Task: estimate the HISS result for tetragonal CsPb2Br5 (I4/mcm).
Answer: theoretical band gap by HISS 4.19 eV and theoretical excess of the least direct gap over the band gap by HISS 0.25 eV
In the lab, CsPb2Br5 (I4/mcm) shows an optical gap of 3.4 eV (tetragonal layered, single crystal, UV-vis absorption).

Task: estimate the r2SCAN result for ZnSO$_4$ (zinc sulfate) (I$\bar{4}$, No. 82).
Answer: energy of formation -1.55 eV/atom
In the lab, ZnSO4 (phase not stated) shows a formation enthalpy of -982.8 kJ/mol (298 K, anhydrous).